Computed values

CsGaSbBr$_7$ (space group Cm) was studied in DFT (r2SCAN), where its volume per atom equals 38.2 Å^3/atom. barium tin germanide (BaSnGe$_3$) (space group I4mm) was studied in r2SCAN, for the best-conducting or the mean polarisation, where its lowest plasmon energy ħω_p (highest-conductivity or averaged polarization) equals 12.14 eV. Within linear response in PBEsol, Ra$_3$Pd$_2$PtCd$_3$ intermetallic (space group P-62m) is found to have a λ$_{ep}$ of 0.29. YbMg2 (space group Fd-3m) was studied in DFT (r2SCAN), where its ΔH$_f$ equals -0.12 eV atom⁻¹. In experiments on YbMg2 (P63/mmc), the formation enthalpy is -0.1399 eV/atom (high-temperature drop calorimetry). TlC$_2$N$_3$ (space group Imm2) was studied in DFT (r2SCAN), where its high-frequency dielectric constant ε$_∞$ equals 3.56. KI$_5$O$_{13}$ (space group C2) was studied in r2SCAN+rVV10, where its net spin moment equals 0.00 μB per atom. BaPo(BO$_3$)$_2$ (space group R-3) was studied in DD-r2SCANH with spin-orbit coupling, where its calculated band gap E$_g$ equals 5.01 eV. Lu2O2S (space group P-3m1) was studied in hybrid DFT (HSE06), where its calculated band gap E$_g$ equals 4.18 eV. When it is measured, the band gap is 4.48 eV (powder, diffuse reflectance). platinum zinc germanide (Pt$_2$ZnGe$_3$) (space group P-4m2) was studied in DFT (PBEsol), where its logarithmic average phonon frequency ω$_{log}$ equals 10.1 meV, its λ$_L$ (clean limit) equals 45 nm, its ξ$_0$ (clean limit) equals 1674 nm and its λ × mean-squared phonon energy equals 97 meV². β-K2SO4-type Tl$_2$SeO$_4$ was studied in r2SCAN+rVV10, where its ΔH$_f$ equals -0.93 eV atom⁻¹. Measurements on Tl2SeO4 (Pnma) find a formation enthalpy of -635.8 kJ/mol (298.15 K, solubility measurements). Within hybrid DFT (HSE06), calcite CaCO3 (space group R-3c) is found to have a calculated smallest direct gap of 7.36 eV and a ρ$_{calc}$ of 2.68 g/cm^3. In experiments on CaCO3 (R-3c), the density is 2.72 g/cm³ (calcite, specific gravity). Within DFT (PBEsol), C14 Laves phase ScTc$_2$ is found to have a ΔH$_f$ of -0.28 eV atom⁻¹.